orthorhombic Mg2Al2O5 (space group #46), (010)-oriented surface by DFT-r2SCAN -> surface energy 1.48 J/m2
MnP-type MoAs, (101)-oriented surface by RPBE -> adsorption energy of O by RPBE -0.36 eV, adsorption energy of C by RPBE 2.62 eV, adsorption energy of C less that of O by RPBE 2.98 eV
tetragonal BiAsO4 (space group #141) by DFT-r2SCAN -> volume 14.2 Å³/atom [lab value: BiAsO4 (P21/c): volume 13.35 Å³/atom (diffraction)]
tetragonal ReCo5Al4 (space group #123) by DFT-r2SCAN -> largest atomic moment 1.25 μB, magnetisation 0.00 T, size of the spin polarisation at Fermi level 0.00 %, lead of parallel spins over the best other order -19 meV per magnetic atom
hexagonal antiperovskite Ba3SbN, (10-10)-oriented surface by DFT-r2SCAN -> ionization potential 3.19 eV
tetragonal Ti2Zn2In (space group #83) by r2SCAN+rVV10 -> density 6.89 g/cm³, energy above competing phases 86 meV/atom, cohesive energy 3.37 eV/atom, states at Fermi level 0.43 per eV per atom
MnAl3 (space group P-1) by DFT-r2SCAN -> magnetic moment 0.00 μB/atom
cubic Zn2Ta2O7 (space group #227) by DFT-r2SCAN -> magnetic moment 0.00 μB/atom
orthorhombic Hf3Cu4Si4 (space group #71), (121)-oriented surface by DFT-r2SCAN -> surface energy 1.51 J/m2
Gd2GeB2O8 (space group Pbcn), (100) surface by DFT-r2SCAN -> surface energy 1.09 J/m2
tetragonal FeAg (space group #123) by DFT-r2SCAN -> density 9.10 g/cm³, energy above competing phases 394 meV/atom, cohesive energy 3.37 eV/atom, states at Fermi level 0.54 per eV per atom
cubic TaGe32Si31 (space group #215) by DFT-r2SCAN (remark: the magnetic order is undecided) -> magnetic moment 0.02 μB/atom
hexagonal ScCd3 (space group #194), (0001)-oriented surface by DFT-r2SCAN -> work function 3.96 eV
MgO by r2SCAN+rVV10 (remark: or more) -> electrons' least distance to the next band, among the states near their edge 5.00 eV, electrons' distance to the next band at their edge 5.00 eV
triclinic WO3 (space group P-1), (010) surface by DFT-r2SCAN -> surface energy 0.65 J/m2
trigonal C5N6 (space group #154) by DFT-r2SCAN -> volume 15.0 Å³/atom [lab value: volume 14.31 Å³/atom (150 K, diffraction)]
beta-HgO2 by DFT-HSE06 -> formation energy 0.12 eV/atom
Sc2GeO5 (space group C2/c) by DFT-HSE06 -> formation energy -3.02 eV/atom
hexagonal Sc5Pb3 (space group #193), (10-10)-oriented surface by r2SCAN+rVV10 -> surface energy 1.33 J/m2
K2Zn3SnP4 (space group Cm) by r2SCAN+rVV10 -> formation energy -0.45 eV/atom
orthorhombic WRh (space group #51) by DFT-r2SCAN -> density 16.29 g/cm³, energy above competing phases 55 meV/atom, cohesive energy 6.85 eV/atom, states at Fermi level 0.69 per eV per atom
orthorhombic Ba5Ga6O14 (space group #36) by DD-RSH-CAM with spin-orbit coupling -> calculated band gap 6.29 eV
Ag2HgGeSeS3 (space group Cm), (001) surface by DFT-r2SCAN (remark: may be polar) -> surface energy 0.87 J/m2
orthorhombic Ag2GeS3 (space group #36), (100)-oriented surface by the study of adsorption in HSE06 (starting from r2SCAN+rVV10's structures) -> adsorption energy of H by HSE06 1.36 eV
hexagonal Zr2Al3C4 (space group #194), dilute Ge solute by DFT-r2SCAN -> heat of solution of Ge on C's site 1.80 eV, heat of solution of Ge on C's site at saturation 1.87 eV, change of volume by one atom of Ge on C's site 15.1 Å³
Ba3Ir2O7 (space group I4/mmm) by DFT-r2SCAN -> formation energy -1.96 eV/atom
monoclinic Y11TaF36 (space group #5) by DFT-r2SCAN -> bulk modulus 131 GPa
KAlTe2 (space group I4/mcm), neutral Al vacancy by r2SCAN+rVV10 with the RPA's correction -> energy of a vacancy of Al with the RPA's correction 3.73 eV
GdFeO3-type YVO3 by r2SCANh (remark: the magnetic order is undecided) -> largest atomic moment 1.52 μB, magnetisation 0.42 T [lab value: ordered moment 1.72 μB (low-temperature perovskite phase (below 75 K), single crystal, for V, neutron diffraction magnetic refinement)]
tetragonal ordered Ga0.5Al0.5Sb (space group #122) by r2SCAN+rVV10 -> magnetic moment 0.00 μB/atom
tetragonal Pb2ZrTiO6 (space group #99) by DFT-HSE06 -> magnetic moment 0.00 μB/atom
monoclinic Sr2TmTaO6 (space group #14) by DFT-HSE06 (remark: 4f levels left out) -> calculated band gap 5.51 eV